AlN (at the r2SCAN geometry) was studied in r²SCAN0, where its calculated band gap E_g equals 6.74 eV. Measurements on it find a band gap of 6.3 eV (direct).
Within DD-r²SCANH, GaTb₄SbS₉ [Aea2, #41] (at the r2SCAN geometry) (remark: 4f levels left out) is found to have a calculated band gap E_g of 3.40 eV. Experimentally, it has a band gap of 2.44 eV (orthorhombic).
Within r²SCAN0, brownmillerite Co₂Sr₂O₅ [Ima2, #46] is found to have a calculated band gap E_g of 3.98 eV.
CdTl₄I₆ [P4/mnc, #128] (structure from r2SCAN with the rVV10 vdW correction) was studied in PBE0, where its calculated band gap E_g equals 3.23 eV. Measurements on it find a band gap of 2.8 eV (direct).
Within HSE06 with spin-orbit coupling, crocoite (CrPbO₄) (at the r2SCAN geometry) is found to have a calculated band gap E_g of 2.76 eV. Measurements on it find a band gap of 2.3 eV.
Ruddlesden-Popper ZrBa₂S₄ (structure from r2SCAN with the rVV10 vdW correction) was studied in r²SCANh, where its calculated band gap E_g equals 1.43 eV.
Within G₀W₀@HSE06, zinc-blende BSb (at the r2SCAN geometry) is found to have a calculated band gap E_g of 1.43 eV.
Within RPBE, stibnite Sb₂S₃ [Pnma, #62] (remark: it relaxed far from the starting structure) is found to have a calculated band gap E_g of 1.41 eV. Experimentally, it has a band gap of 1.7 eV (antimonite).
Within HSE06+D3, cubic perovskite ZrBaO₃ is found to have a calculated band gap E_g of 4.78 eV. Experimentally, it has a band gap of 5.33 eV (cubic perovskite).
B1 MnO was studied in r²SCAN0, where its calculated band gap E_g equals 4.27 eV. In the lab, it shows a band gap of 3.6 eV (manganosite).
SbF3 [Ama2] was studied in B3LYP, where its calculated band gap E_g equals 6.13 eV. In experiments on it, the optical gap is 4.3 eV (UV-vis-NIR absorption edge).
Within r²SCANh, RbFeMo2O8 [P-3m1] is found to have a calculated band gap E_g of 3.45 eV.
Within r²SCAN0, Zn₂EuP₂ [P-3m1, #164] is found to have a calculated band gap E_g of 1.49 eV.
Tl₂O₃ [Ia-3, #206] was studied in AM05, where its calculated band gap E_g equals 0.00 eV. In experiments on it, the band gap is 1.6 eV (avicennite).
V₆BaO₁₁ [P6₃/mmc, #194] was studied in r²SCAN0, where its calculated band gap E_g equals 2.89 eV.
CrF₂ [P2₁/c, #14] was studied in r²SCANh, where its calculated band gap E_g equals 3.15 eV.
Within HSEsol, cubic perovskite MnTlCl₃ is found to have a calculated band gap E_g of 4.73 eV.
LiCsSO₄ [Pnma, #62] was studied in SCAN, where its calculated band gap E_g equals 6.09 eV.
MgBaF₄ [Cmc2₁, #36] was studied in HSEsol, where its calculated band gap E_g equals 9.26 eV. In the lab, it shows an optical gap of 9.5 eV (absorption onset from transmission and excitation spectra).
Within r²SCAN0, beta-GaS (structure from r2SCAN with the rVV10 vdW correction) is found to have a calculated band gap E_g of 3.19 eV. Experimentally, it has a band gap of 2.5 eV.
Within PBE0, LiFePO4 [Pnma] is found to have a calculated band gap E_g of 4.95 eV.
Within PBEsol with its own U and V, CdYCsSe₃ [Cmcm, #63] (structure from r2SCAN with the rVV10 vdW correction) is found to have a calculated band gap E_g of 2.07 eV. When it is measured, the optical gap is 2.54 eV (for light along the 11.1 Å axis, at an unstated temperature, by optical absorption, on a single crystal).
Within G₀W₀@PBE, RbPb2Br5 [I4/mcm] (on the r2SCAN+rVV10 structure) is found to have a calculated band gap E_g of 4.52 eV. Experimentally, it has an optical gap of 3.42 eV (polarized optical absorption edge).
Within G₀W₀@r²SCAN, AuTeI [P2₁/c, #14] (structure from r2SCAN with the rVV10 vdW correction) is found to have a calculated band gap E_g of 1.59 eV. Experimentally, it has an optical gap of 0.9 eV (approximate value, spectral reflectance).
Mo₃Mn₂O₈ [P6₃mc, #186] was studied in r²SCANh, where its calculated band gap E_g equals 2.14 eV.
ScSI [Pmmn, #59] (structure from r2SCAN with the rVV10 vdW correction) was studied in G₀W₀@r²SCAN, where its calculated band gap E_g equals 3.38 eV.
Within LC-ωPBE, SnTl₂S₃ [C2/m, #12] (structure from r2SCAN with the rVV10 vdW correction) is found to have a calculated band gap E_g of 5.53 eV. Measurements on it find a band gap of 1.44 eV (monoclinic).
ZrSeS [P3m1, #156] (structure from r2SCAN with the rVV10 vdW correction) was studied in HISS, where its calculated band gap E_g equals 1.67 eV. When ZrSeS (alloy, P-3m1) is measured, the band gap is 1.32 eV (optical absorption).
In₂Ag₂GeSe₆ [Cc, #9] was studied in r²SCAN0, where its calculated band gap E_g equals 2.42 eV. When In2Ag2GeSe6 (Cc) is measured, the optical gap is 1.59 eV (single crystal, 200 K).
Within G₀W₀@r²SCAN, ZrSe₃ [P2₁/m, #11] (structure from r2SCAN with the rVV10 vdW correction) is found to have a calculated band gap E_g of 1.30 eV. In experiments on it, the band gap is 1.1 eV (single crystal, 295 K, optical absorption).
Within revPBE+D3, xenotime-type ScPO₄ is found to have a calculated band gap E_g of 4.68 eV. Measurements on it find an optical gap of 7.5 eV (powder, exciton peak in VUV luminescence excitation spectrum).
LiH₃Se₂O₆ [Pc, #7] was studied in revPBE+D3, where its calculated band gap E_g equals 4.33 eV. In the lab, it shows an optical gap of 4.9 eV (single crystal, 298 K, approximate value, optical absorption edge).